Simulation summary

## PSF$_3$ (thiophosphoryl fluoride) in #31, P = 0.5 GPa
rVV10 results
softest optical mode frequency at q = 0 (negative if unstable): 43.44 cm-1

## Ru$_2$CuAl$_3$ in #156
r2SCAN+D3(BJ)-ATM+SOC results
density of electronic states g(E) within roughly 0.2 eV on either side of the Fermi level: 0.536 states/eV per atom

## Cu$_6$InSn in #187
PBEsol results
C33: 227.7 GPa
C44: 55.93 GPa
isotropic Poisson ratio (VRH): 0.345
polycrystalline longitudinal elastic wave velocity v$_l$: 4.504 km/s
shear sound speed (polycrystalline): 2.191 km/s
Θ$_D$ (elastic): 306.1 K

## ZrAuIn in #216
PBEsol results
ΔH$_f$: -0.5 eV atom⁻¹

## InSnSb in P63mc, -1.2% uniaxial strain along [0001]
HSE06 results
E(ε) − E(0): 0.684 meV atom⁻¹
uniaxial tensile stress (negative in compression): -0.551 GPa

## CdZnGe in #63
HSE06 results
remark: doubtful: it relaxed to a cell whose proportions differ from the given one's by over 8%
ΔH$_f$: 0.2 eV atom⁻¹

## Ca$_2$RuPtO$_6$ in #12
LDA results
remark: doubtful: it includes the strain energy of another functional's geometry
ΔH$_f$: -2.1 eV atom⁻¹

## MnFe2Al3 in P4/mmm
SOGGA results
cell volume per atom: 12 Å^3/atom

## Sn4SSe3 in R-3m
LDA results
cell volume per atom: 25 Å^3/atom

## Ag$_2$CdGeSe$_2$Te$_2$ in #5
r2SCAN results
remark: without LO-TO splitting
highest optical phonon frequency at Γ: 253 cm-1

## SnPbGe$_3$Si$_3$ in #6, (001) biaxial strain, ε = -2%
r2SCAN results
lattice parameter a: 5.756 Å
cell length b: 4.038 Å
unit-cell edge length c: 8.342 Å
density: 5.378 g/cm3
average nearest-neighbor distance: 2.454 Å
shortest center-to-vertex distance in the Pb coordination polyhedron: 2.639 Å

## SrLa$_2$Zn$_3$ in #123
PBEsol results
bulk elastic modulus: 43 GPa

## SrWO$_4$ (strontium tungstate) in #36
r2SCAN results
remark: doubtful: it includes the strain energy of another functional's geometry
E − E(I41/a): 93.76 meV atom⁻¹

## RbCu$_3$OSe in #156
MACE-MPA-0 (machine-learned potential) results
cell volume per atom: 24 Å^3/atom

## Mg2Sc6C in Fm-3m
r2SCAN results
bulk elastic modulus: 63 GPa

## KAlSe$_2$ in #166
PBEsol results
cell volume per atom: 23 Å^3/atom

## Ti$_2$Au$_4$Ni$_2$B in #139
HSE06 results
theoretical energy gap: 0.0 eV

## CsSn2F5 in I4/mmm
HSE06+BSE results
n$_{BSE}$(589 nm): 2.214

## K2ScF5 in P4/mmm
r2SCAN results
remark: doubtful
conduction-band effective mass: 3.62 m₀

## Ca$_2$CuO$_3$ (dicalcium cuprate) in #71, -2% uniaxial deformation along [100]
MS2 results
theoretical energy gap: 0.0 eV
experiment: unstrained Ca2CuO3 (Immm): band gap = 1.7 eV (electron spectroscopy)

## BaPtO3 (barium platinate) in No. 12
r2SCAN+D3(BJ) results
theoretical energy gap: 2.2 eV

## Pt$_2$Fe$_7$ in #162
PBEsol results
remark: doubtful: the cells may be in different spin or electronic states, so their differences needn't come from the stated change
softest optical mode frequency at q = 0 (negative if unstable): 52.23 cm-1

## HfMoS$_3$Te in #156, (0001) biaxial strain, ε = +1.6%
r2SCAN results
theoretical energy gap: 0.0 eV

## Ti$_5$CrSe$_6$ in #162
LDA results
density of electronic states g(E) within roughly 0.4 eV on either side of the Fermi level: 0.828 states/eV per atom
near-E$_F$ spin polarization: 11.99 %
maximum local spin moment: 1.846 Bohr magnetons